First-principles data

In the lab, ZnO2 (Pa-3) shows a bulk modulus of 174 GPa (nanostructure, compression to 36 GPa at room temperature). According to r2SCAN, pyrite-type zinc peroxide has a band gap pressure coefficient of 11.6 meV/GPa, a calculated volumetric deformation potential of the energy gap of -1.90 eV, a calculated derivative of the smallest direct gap with respect to ln V of -2.35 eV and a K of 164 GPa.
According to r2SCAN, tetragonal RhV<sub>5</sub>Ge<sub>2</sub> (P-4m2, tetragonal) has an interband ε<sub>2</sub> at 3 eV of 17 and an interband ε<sub>2</sub> at 5 eV of 8.9.
At the HSE06 level, monoclinic TiHfLi<sub>4</sub>O<sub>6</sub> (C2, monoclinic) shows a calculated E<sub>g</sub>^dir of 5.15 eV, a calculated band gap with SOC of 5.07 eV and a calculated min. direct gap (incl. SOC) of 5.14 eV.
At the r2SCAN level, MoCr2Ga (Ama2) shows a largest local spin moment inside an integration sphere of 2.36 Bohr magnetons, a mean spin splitting ⟨ΔE<sub>s</sub>⟩ of the filled bands (topmost 1 eV) of 0.144 eV, an avg. spin splitting (CBM to CBM + 1 eV) of 0.11 eV, a maximum current spin polarization of 22 % and an energy by which the best altermagnetic configuration is favored over the best non-altermagnetic one of 37 meV per magnetic atom.
According to r2SCAN, orthorhombic Al<sub>12</sub>CoCr (Amm2, orthorhombic) has an average Bader volume of Cr of 25.4 Å^3, an average Bader volume of Co of 30.1 Å^3 and an average Bader volume of Al of 12.9 Å^3.
At the r2SCAN level, orthorhombic Sn<sub>5</sub>Rh<sub>3</sub>Ce<sub>2</sub> (Cmc2<sub>1</sub>, orthorhombic) shows a density of states at the Fermi energy of 0.88 per eV per atom.
According to r2SCAN, hexagonal SnZrIr<sub>2</sub> (P6<sub>3</sub>/mmc, hexagonal) has a rigidity modulus of 64.4 GPa, an elastic modulus (E) of 175 GPa, a Poisson's coefficient ν of 0.36, a ρ of 13.5 g/cm³, a K of 201 GPa and a Ranganathan–Ostoja-Starzewski anisotropy index of 0.09.
According to r2SCAN, BaAgAuZn2 (Imm2) has a reflectance at 450 nm of 64 %, a reflectance at 550 nm of 62 %, a reflectance at 633 nm of 71 % and a reflectance at 650 nm of 72 %.
At the r2SCAN level, LiSrAgGeS4 (I-4) shows a m<sub>e</sub>* (∥ ab) of 0.52 mₑ and an electron effective mass along the c axis of 0.46 mₑ.
At the r2SCAN level, Nb2Rh5Pt5 (C2/m) shows a number of 4d electrons per niobium atom in filled states of 4.0, a Nb 4d-band center vs. E<sub>F</sub> (occupied states) of -3.53 eV, a number of 4d electrons per rhodium atom in filled states of 8.2, a Rh 4d-band center vs. E<sub>F</sub> (occupied states) of -2.76 eV, a number of 5d electrons per platinum atom in filled states of 8.8 and a Pt 5d-band center vs. E<sub>F</sub> (occupied states) of -3.94 eV.
According to r2SCAN+rVV10, monoclinic RhPtTe<sub>4</sub> (P2/m, monoclinic) has a principal EFG component V<sub>zz</sub> at the Rh site of 3.41 ×10²¹ V/m² and a η of the EFG at Rh of 0.31.
According to r2SCAN, tetragonal Sn<sub>4</sub>Pt<sub>3</sub>MnSr<sub>2</sub> (P-4m2, tetragonal) has a formation enthalpy of -0.74 eV per atom.
According to r2SCAN, cubic GaCuLaCa (F-43m, cubic) has a rigidity modulus of 24.5 GPa, an elastic modulus (E) of 63.3 GPa, a Poisson's coefficient ν of 0.29, a ρ of 5.28 g/cm³, a K of 50.7 GPa and a Ranganathan–Ostoja-Starzewski anisotropy index of 0.68.
According to r2SCAN, rhombohedral HfCr<sub>2</sub>MgS<sub>6</sub> (R3, rhombohedral) has an average Mg Bader charge of 1.70 e, an average Cr Bader charge of 1.43 e, an average Hf Bader charge of 2.28 e and an average S Bader charge of -1.14 e.
According to HSE06, Ba3Mn2O5F2 (I4/mmm) has a calculated electronic band gap of 1.37 eV.
According to r2SCAN+U, trigonal FeBi<sub>2</sub>O<sub>6</sub> (P321, trigonal) has a volume of 12.9 Å³/atom.